First-principles data

Ga3AlN2As2 in Cm
functional: r²SCAN-L
DOS within ~0.2 eV of E_F: 0.113 states/eV per atom

Sc2ZrIn in Pmmm
functional: PET-OMat-S (machine-learned potential)
remark: without LO-TO splitting
highest-frequency Γ mode without LO–TO splitting: 204 cm^-1

tetragonal BaZn3Al4 in P4/mmm
functional: DFT (r2SCAN)
DOS within ~0.2 eV of E_F: 0.317 states/eV per atom

cubic VWNbRu in F-43m
functional: OFR2
mean atomic volume: 15 Å³/atom

Ti4CdAg in P4/mmm
functional: BEEF-vdW
computed bandgap: 0.0 eV

tetragonal MnN (manganese mononitride) in I4/mmm
functional: DFT (PBEsol)
unit-cell edge length a: 2.901 Å
c-axis lattice parameter: 4.039 Å
volumetric mass density: 6.734 g/cm³
nearest-neighbor distance averaged over all atoms: 2.019 Å
experimental value: a = 2.994, c = 4.175 Å (synchrotron powder X-ray diffraction)

tetragonal NaBaAgPbSe4 in I-4
functional: DFT (r2SCAN)
lowest Γ-point phonon frequency excluding acoustic modes (imaginary reported as negative): 34.70 cm^-1

LaInSe2 in R-3m
functional: M06-SX
computed direct band gap: 2.165 eV

tetragonal Ga4PAsSb2 in P-4m2, keeping the In4PAsSb2 lattice
functional: DFT (r2SCAN)
nearest-neighbor distance averaged over all atoms: 2.690 Å
mean Ga-site bond distance (CN = 4): 2.724 Å

tetragonal K2ZnO2 in I4/mmm
functional: DFT-LDA
remark: without LO-TO splitting
highest-frequency Γ mode without LO–TO splitting: 786 cm^-1

monoclinic Ag3ZrF7 in Cm
functional: r²SCAN+D3(BJ)+SOC
remark: doubtful: it includes the strain energy of another functional's geometry
formation energy: -2.5 eV per atom

tetragonal SrAl2S4 (strontium thioaluminate) in I422
functional: DFT (r2SCAN)
m_e*: 0.58 m₀

monoclinic Sn3As2P in C2/m
functional: SCAN+rVV10
formation energy: 0.0 eV per atom

hexagonal Hf4ZnSnC2 in P-6m2
functional: hybrid DFT (HSE06)
DOS within ~0.2 eV of E_F: 0.279 states/eV per atom

diyttrium carbide electride, +1.6% biaxial (0001) strain at constant perpendicular cell length
functional: hybrid DFT (HSE06)
remark: without LO-TO splitting
highest-frequency Γ mode without LO–TO splitting: 381 cm^-1

Zr4CuAg in P4/mmm
functional: DFT (PBEsol)
DOS within ~0.2 eV of E_F: 0.693 states/eV per atom
isotropic shear modulus μ (Hill approximation): 43.27 GPa
Hill Young's modulus E_H: 115.4 GPa
c11: 175.8 GPa
c12: 62.52 GPa
c13: 104.6 GPa

hexagonal BaZnOS (barium zinc oxysulfide) in P63mc
functional: DFT (r2SCAN)
unit-cell edge length a: 4.055 Å
c-axis lattice parameter: 12.06 Å
volumetric mass density: 4.848 g/cm³
nearest-neighbor distance averaged over all atoms: 2.189 Å

cubic LiRbTe in F-43m
functional: DFT-LDA
m_e*: 0.27 m₀

orthorhombic PtTiCu2 in Cmmm
functional: PET-OMat-S (machine-learned potential)
K_0: 158 GPa

trigonal CaIr2O6 in P-31m, keeping the BaIr2O6 lattice
functional: vdW-DF2
magnetic moment: 0.2 μB per atom

monoclinic ZrTiV10 in C2/m
functional: hybrid DFT (HSE06)
mean atomic volume: 14 Å³/atom

SrCaMg4Ga2Sn2 in Amm2
functional: PET-MAD-S 1.6 (machine-learned potential)
formation energy: -0.4 eV per atom

alpha-TiPt
functional: r²SCAN+rVV10
mean atomic volume: 15 Å³/atom
experimental value: TiPt (Pm-3m): volume 16.26 Å³/atom (diffraction)

tetragonal AgGaSe2 (silver gallium selenide) in P-4m2
functional: LAK
computed bandgap: 0.7 eV
experimental value: AgGaSe2 (chalcopyrite, I-42d): band gap 1.8 eV (298 K)